Calculated properties

Within GGA-PBE, LaMnPd (Imma) (on the lattice of LaMnCo) is found to have an electronic DOS in a window of about ±0.2 eV centered on the Fermi energy of 0.920 states/eV per atom, a spin polarisation of the electronic states near the Fermi level of -43.48 % and a maximum spin magnetic moment on a single atom of 2.856 μ_B.
Within GGA-PBE, TiNbTa2C3 (R3m, No. 160) (at 10 GPa) is found to have an electronic DOS in a window of about ±0.2 eV centered on the Fermi energy of 0.450 states/eV per atom.
Within r2SCAN+rVV10, B2 RuAl (Pm-3m) is found to have an electronic DOS in a window of about ±0.2 eV centered on the Fermi energy of 0.753 states/eV per atom and a mean Fermi speed of 5.845 10⁵ m/s.
NbHf2N3 (I4/mmm, No. 139) (under uniaxial strain of +2.4% in the [001] direction, other dimensions fixed) was studied in GGA-PBEsol, where its electronic DOS in a window of about ±0.2 eV centered on the Fermi energy equals 0.334 states/eV per atom, its E_strain equals 10.89 meV/atom and its tension-positive uniaxial stress equals 12.54 GPa.
Within GGA-PBE, B2 cobalt aluminide (Pm-3m, No. 221) is found to have an electronic DOS in a window of about ±0.2 eV centered on the Fermi energy of 0.385 states/eV per atom and a mean Fermi speed of 3.370 10⁵ m/s.
Sn8AuPd (C222, No. 21) (under biaxial strain of -1.6% in the (010) plane) was studied in GGA-PBEsol, where its electronic DOS in a window of about ±0.2 eV centered on the Fermi energy equals 0.382 states/eV per atom and its average in-plane stress (tensile positive) equals -1.494 GPa.
PbSb (P-6m2, No. 187) was studied in DFT-LDA, where its electronic DOS in a window of about ±0.2 eV centered on the Fermi energy equals 0.531 states/eV per atom and its mean Fermi speed equals 11.72 10⁵ m/s.
diiron nitride (P-31m, No. 162) was studied in GGA-PBE, where its electronic DOS in a window of about ±0.2 eV centered on the Fermi energy equals 0.982 states/eV per atom, its spin polarisation of the electronic states near the Fermi level equals -49.03 % and its maximum spin magnetic moment on a single atom equals 1.595 μ_B. In the lab, Fe2N (Pbcn) shows an ordered moment of 0.06 μB (for Fe, average moment per Fe).
Within GGA-PBEsol, Mo2Ni (P-3m1, No. 164) is found to have an electronic DOS in a window of about ±0.2 eV centered on the Fermi energy of 1.056 states/eV per atom, a free-carrier plasma energy averaged over all directions of 6.724 eV, an ab-plane unscreened plasma frequency of 7.667 eV, a c-axis Drude plasma frequency of 4.248 eV, an orientation-averaged ρλ product of 6.041 10⁻¹⁶ Ω m² and a basal-plane ρλ of 4.815 10⁻¹⁶ Ω m².
Within optB88-vdW, In4P3N (P-43m, No. 215) (remark: doubtful) is found to have an electronic DOS in a window of about ±0.2 eV centered on the Fermi energy of 0.035 states/eV per atom.
Within GGA-PBEsol, CoP (Pnma) is found to have an electronic DOS in a window of about ±0.2 eV centered on the Fermi energy of 0.518 states/eV per atom.
MnCo2Fe3 (P4/mmm, No. 123) was studied in DFT-LDA, where its electronic DOS in a window of about ±0.2 eV centered on the Fermi energy equals 1.036 states/eV per atom, its spin polarisation of the electronic states near the Fermi level equals 7.52 % and its maximum spin magnetic moment on a single atom equals 2.690 μ_B.
FeCoBaAs2 (I-4m2, No. 119) was studied in PW91, where its electronic DOS in a window of about ±0.2 eV centered on the Fermi energy equals 0.547 states/eV per atom.
Within DFT-LDA, Fe2PtCo (I4/mmm) (on the lattice of Fe2PtPd) is found to have an electronic DOS in a window of about ±0.2 eV centered on the Fermi energy of 1.071 states/eV per atom, a mean Fermi speed of 3.059 10⁵ m/s, a spin polarisation of the electronic states near the Fermi level of -61.57 % and a maximum spin magnetic moment on a single atom of 2.700 μ_B.
Within DFT-LDA, FeCo2Ni (P4/mmm) (+3.6% biaxial strain in the (001) plane) is found to have an electronic DOS in a window of about ±0.2 eV centered on the Fermi energy of 1.342 states/eV per atom, a mean Fermi speed of 2.511 10⁵ m/s, a spin polarisation of the electronic states near the Fermi level of -38.88 % and a maximum spin magnetic moment on a single atom of 2.227 μ_B.
Within r²SCAN, TiTaSi2 (Cmmm, No. 65) (-3% (001) biaxial strain, out-of-plane dimension fixed) is found to have an electronic DOS in a window of about ±0.2 eV centered on the Fermi energy of 0.452 states/eV per atom.
Within WC, CoRu (Cmmm, No. 65) is found to have an electronic DOS in a window of about ±0.2 eV centered on the Fermi energy of 1.613 states/eV per atom, a mean Fermi speed of 3.328 10⁵ m/s, a spin polarisation of the electronic states near the Fermi level of -20.58 % and a maximum spin magnetic moment on a single atom of 1.715 μ_B.
RuZrSr2O6 (I4/m, No. 87) was studied in r²SCAN, where its electronic DOS in a window of about ±0.2 eV centered on the Fermi energy equals 0.253 states/eV per atom, its spin polarisation of the electronic states near the Fermi level equals -100 % and its maximum spin magnetic moment on a single atom equals 1.458 μ_B.
Within WC, Al2RuCo (P4/mmm, No. 123) is found to have an electronic DOS in a window of about ±0.2 eV centered on the Fermi energy of 0.558 states/eV per atom and a mean Fermi speed of 3.908 10⁵ m/s.
Within GGA-PBEsol, Al2Os6C (P4/mmm, No. 123) (lattice fixed to that of Fe6Al2C) is found to have an electronic DOS in a window of about ±0.2 eV centered on the Fermi energy of 0.663 states/eV per atom.
Al2PCl (R-3m, No. 166) was studied in DFT-LDA, where its electronic DOS in a window of about ±0.2 eV centered on the Fermi energy equals 0.406 states/eV per atom.
NiZrHf2Si4 (Pm, No. 6) (under uniaxial strain of +2% in the [010] direction, other dimensions fixed) was studied in optB88-vdW, where its electronic DOS in a window of about ±0.2 eV centered on the Fermi energy equals 0.519 states/eV per atom.
Cu3S2 (P4mm) was studied in WC, where its electronic DOS in a window of about ±0.2 eV centered on the Fermi energy equals 0.595 states/eV per atom.
Within DFT-LDA, Sr2BiNbO6 (P4/mmm) is found to have an electronic DOS in a window of about ±0.2 eV centered on the Fermi energy of 0.126 states/eV per atom.
Within vdW-DF-cx, Cd3SnS2Te2 (P4/mmm) (at 2 GPa) is found to have an electronic DOS in a window of about ±0.2 eV centered on the Fermi energy of 0.188 states/eV per atom.
Within GGA-PBE, B2 TiRu (Pm-3m) (at 6 GPa) is found to have an electronic DOS in a window of about ±0.2 eV centered on the Fermi energy of 0.266 states/eV per atom and a mean Fermi speed of 6.773 10⁵ m/s.
NiPtW2 (Pmmm, No. 47) (under biaxial strain of +1.5% in the (001) plane) was studied in r²SCAN, where its electronic DOS in a window of about ±0.2 eV centered on the Fermi energy equals 0.734 states/eV per atom, its mean Fermi speed equals 3.793 10⁵ m/s and its average in-plane stress (tensile positive) equals 8.875 GPa.
Zr2HfN3 (Immm, No. 71) was studied in GGA-PBE, where its electronic DOS in a window of about ±0.2 eV centered on the Fermi energy equals 0.325 states/eV per atom.
Sn2SbTaO6 (P4/mmm, No. 123) (at 8 GPa) was studied in GGA-PBE, where its electronic DOS in a window of about ±0.2 eV centered on the Fermi energy equals 0.238 states/eV per atom.
Within r²SCAN, NiFeMn (P3m1, No. 156) (under uniaxial strain of -2.25% in the [0001] direction, other dimensions fixed) is found to have an electronic DOS in a window of about ±0.2 eV centered on the Fermi energy of 1.161 states/eV per atom and a mean Fermi speed of 2.990 10⁵ m/s.
Within vdW-DF-cx, NiRhCo2 (P3m1) (on the lattice of RuRhCo2) is found to have an electronic DOS in a window of about ±0.2 eV centered on the Fermi energy of 1.169 states/eV per atom, a mean Fermi speed of 2.753 10⁵ m/s, a spin polarisation of the electronic states near the Fermi level of -41.80 % and a maximum spin magnetic moment on a single atom of 1.733 μ_B.
MoHfP2 (P-3m1) (+1.2% uniaxial strain along [11-20]) was studied in optB88-vdW, where its electronic DOS in a window of about ±0.2 eV centered on the Fermi energy equals 0.455 states/eV per atom, its E_strain equals 1.363 meV/atom and its tension-positive uniaxial stress equals 2.040 GPa.